CuLaSrTeSe2 (Cmcm)
functional: r2SCAN+rVV10
effective hole mass parallel to a: 0.30 m₀
hole effective mass along [001]: 1.6 m₀
b-axis hole mass m_h,b: 35 m₀

GaLaBa2S5 (Cmc21)
functional: r2SCAN+rVV10
b-axis hole mass m_h,b: 0.46 m₀
effective hole mass parallel to a: 3.3 m₀
hole effective mass along [001]: 6.0 m₀

W3Gd2Ba6O18 (R-3m)
functional: r2SCAN
valence-band hole effective mass within the ab plane: 2.5 m₀
hole effective mass along [001]: 7.2 m₀

K2MgBeP2 (Ibam)
functional: r2SCAN+rVV10
hole effective mass along [001]: 0.54 m₀
effective hole mass parallel to a: 0.60 m₀
b-axis hole mass m_h,b: 14 m₀

C8H4FN3O3 (P-1)
functional: r2SCAN+rVV10
effective mass of holes at 11° to the b-axis: 1.3 m₀
hole effective mass m_h* at 15° from the (100) normal: 3.5 m₀
hole effective mass at 11 degrees from the crystallographic c direction: 5.6 m₀

LiN2H6Br (C2/c)
functional: r2SCAN+rVV10
hole effective mass at 17 degrees from the crystallographic c direction: 4.7 m₀
hole effective mass m_h* at 17° from the (100) normal: 12 m₀
b-axis hole mass m_h,b: 16 m₀

MgAl2S4 (R-3m)
functional: r2SCAN+rVV10
valence-band hole effective mass within the ab plane: 1.6 m₀

AlAuSe2 (P42/m)
functional: r2SCAN+rVV10
valence-band hole effective mass within the ab plane: 1.0 m₀
hole effective mass along [001]: 0.43 m₀

tellurium-I
functional: r2SCAN+rVV10
valence-band hole effective mass within the ab plane: 0.22 m₀
hole effective mass along [001]: 0.15 m₀
measured: hole mass 0.108 m_e (in the basal plane), hole mass 0.264 m_e (single crystal, along c, low temperature, small systematic error from permittivity used, cyclotron resonance)

Cs6H5Br (C2/m)
functional: r2SCAN+rVV10
hole effective mass along a direction 2° from [101]: 1.4 m₀
effective mass of holes in the [10−1] direction: 1.8 m₀
b-axis hole mass m_h,b: 2.9 m₀

GeTe2F12 (Pnnm)
functional: r2SCAN
b-axis hole mass m_h,b: 2.0 m₀
hole effective mass along [001]: 4.5 m₀
effective hole mass parallel to a: 5.5 m₀

CrSr2O3Br (P4/nmm)
functional: r2SCAN+U+rVV10
valence-band hole effective mass within the ab plane: 2.5 m₀